First-principles data

Crystal, Space group, Case, experimental value, Theory, Remark, Mean electron effective mass [m_e]
triclinic C18H4Cl4As4S4, #2, uniaxially strained by +1.5% along [001], -, HSE06+D3(BJ), -, 2.46
Zn3Se2Te, I-4m2, +3% uniaxial strain along [100], -, MN15-L, -, 0.13
monoclinic K3Ag2AuAs2, #11, -, -, r2SCAN, -, 0.27
tetragonal NaAu3ZrTe4, #111, "biaxially strained by -3.6% in the (100) plane, cell otherwise fixed", -, PBEsol, doubtful, 0.60
trigonal CaSn2Se3, #164, -, -, LDA, doubtful: the gap is so narrow that the bands may be inverted, 0.14
monoclinic C10H4N4S4, #14, at a pressure of 6 GPa, -, r²SCAN+rVV10, -, 2.03
Rb2Sn2PBi, P3m1, -, -, TASK, doubtful: the gap is so narrow that the bands may be inverted, 0.27
rhombohedral ZnAlPSe, #160, -, -, PBEsol, doubtful, 0.14
MgSnPSb, I212121, -, -, LDA, -, 0.06
trigonal HfZr2SiC4, #156, at a pressure of 10 GPa, -, HSE06, -, 0.51
tetragonal LiZn2AlSe4, #82, lattice parameters set to LiCd2AlSe4 values, -, rSCAN, -, 0.18
rhombohedral Lu2S3, #166, -, -, r²SCAN+D3(BJ), -, 0.58
trigonal ordered Ga0.5Al0.5As, #156, -, -, TM, -, 0.12
triclinic C18H12N4, #2, at a pressure of 2 GPa, -, r²SCAN+D3(BJ), -, 0.75
tetragonal Bi2O2Se, #139, -, electron mass 0.37 m_e (along c), OFR2, -, 0.17
trigonal Pb3Cd3SSe5, #156, -, -, PBEsol, -, 0.21